Computed values

* rhombohedral AgSiAs [R3m, rhombohedral]: GW (G0W0 from HSE06) calculated bandgap 1.38 eV
* rhombohedral Hf₂AsP [R3m, rhombohedral]: HSE12s calculated bandgap 0.00 eV
* monoclinic ZrMoS₄ [Pm, monoclinic], +3% isotropic strain within the (001) plane: DFT-LDA calculated bandgap 0.00 eV
* rhombohedral Sn₃PO₄F₃ [R3, rhombohedral]: DSH calculated bandgap 5.91 eV; vs lab value: optical gap = 4.31 eV (at room temperature, by diffuse reflectance, on a powder)
* tetragonal BeOsGe [I4mm, tetragonal]: GGA-PBEsol calculated bandgap 0.40 eV
* cubic LiTiRhGe [F4̄3m, cubic], in the unit cell of LiHfRhGe: MS2 calculated bandgap 1.26 eV
* rhombohedral FeScF₆ [R3̄, rhombohedral], in the unit cell of FeAuF₆: r2SCANh calculated bandgap 4.53 eV
* monoclinic Cs₂HfCl₄Br₂ [C2/m, monoclinic], +1% isotropic strain within the (100) plane: M11 calculated bandgap 10.22 eV
* rhombohedral SnHgS₂ [R3m, rhombohedral]: HSE06 hybrid DFT calculated bandgap 1.15 eV
* orthorhombic K₂CuBi [Cmcm, orthorhombic]: TASK calculated bandgap 1.89 eV
* trigonal diyttrium carbide [P3̄m1, trigonal]: HSE06 hybrid DFT calculated bandgap 0.00 eV; vs lab value: Y2C (R-3m): band gap = 0 eV (metallic, no gap)
* orthorhombic VWCu₂ [Cmmm, orthorhombic]: HSE06 hybrid DFT calculated bandgap 0.00 eV